Calculated properties

Y₃Rh₂Sb₃ in #12 by r2SCAN meta-GGA → volume 23.7 Å^3/atom
AgF₂ in #92 by r2SCAN meta-GGA → volume 14.0 Å^3/atom; vs experiment: AgF2 (Pbca): volume = 13.80 Å³/atom (diffraction)
BaSrBe₄P₄ in #65 by r2SCAN meta-GGA → volume 17.5 Å^3/atom
ScVWO₇ in #1 by r²SCAN+rVV10 → volume 12.7 Å^3/atom